Calculated properties

SnSe<sub>2</sub> (tin selenide) [R-3m], on the lattice of PtSe2 | vdW-DF2 | DOS within ~0.2 eV of E<sub>F</sub> 0.123 states/eV per atom
R-phase BiFeO<sub>3</sub> | HSE | calculated lowest direct bandgap 3.333 eV | largest local magnetic moment (spin contribution) 4.118 μ_B [lab value: ordered moment 4.11 μB (rhombohedrally distorted perovskite, single crystal, for Fe)]
intermetallic Ti<sub>4</sub>VAl<sub>3</sub> [I4/mmm] | optB88-vdW (remark: doubtful: it includes the strain energy of another functional's geometry) | ΔE<sub>f</sub> -0.32 eV/atom
Sr2MnReO6 [Fm-3m] | r²SCAN (remark: doubtful) | atomic volume 12.4 Å³/atom
Hf<sub>3</sub>TiO<sub>2</sub> (hafnium titanium oxide) [C2/m] | SevenNet-0 (machine-learned potential) | atomic volume 14.9 Å³/atom
Lu<sub>2</sub>Mo<sub>2</sub>C<sub>3</sub> (lutetium molybdenum carbide) [C2/m], +1.5% biaxial strain in the (001) plane, other dimensions held | WC | DOS within ~0.2 eV of E<sub>F</sub> 0.329 states/eV per atom
Ga6AlN2P5 [Cm] | GGA-PBEsol | CBM effective mass 0.30 m₀
AgBiSb<sub>2</sub>Te<sub>4</sub> [Fmmm] | MS-PBEl | DOS within ~0.4 eV of E<sub>F</sub> 0.453 states/eV per atom
intermetallic Co<sub>2</sub>NiPt<sub>2</sub> [R3m] | PBEsol+DMFT | largest lasting magnetic moment of any d shell in the paramagnetic regime 1.849 μ_B | max. instantaneous d moment 2.005 μ_B
intermetallic Co<sub>6</sub>AlGa [P4/mmm], +1.5% biaxial strain in the (110) plane, other dimensions held | r²SCAN | net magnetic moment μ 1.20 μB/atom
TiPtAg2 [P21/m] | GGA-PBEsol (remark: without LO-TO splitting) | highest phonon wavenumber at q = 0 (without LO–TO splitting) 243 cm^-1
LiBeP (lithium beryllium phosphide) [P6<sub>3</sub>/mmc] | LDA | harmonic average of the effective mass of holes over crystal directions 0.471 m₀
RaMoF6 [R-3m], +2% biaxial strain in the (11-20) plane | mBJ | net magnetic moment μ 0.25 μB/atom
VO<sub>2</sub> (vanadium oxide) [Cmcm], +2.25% biaxial strain in the (001) plane, other dimensions held | r²SCAN (remark: doubtful: the run may have ended in a false, metastable or unconverged electronic or spin state) | DOS within ~0.4 eV of E<sub>F</sub> 0.414 states/eV per atom | strain energy 14.81 meV atom⁻¹ | average in-plane stress (tensile positive) 7.123 GPa
MoMnBr<sub>5</sub> (molybdenum manganese bromide) [C2/c] | r²SCAN (remark: doubtful) | harmonic average of the effective mass of holes over crystal directions 2.001 m₀
BaHfSb2O8 [C2/m], +0.75% biaxial strain in the (001) plane | MACE-MPA-0+D3(BJ) (machine-learned potential) | strain energy 0.586 meV atom⁻¹ | average in-plane stress (tensile positive) 0.710 GPa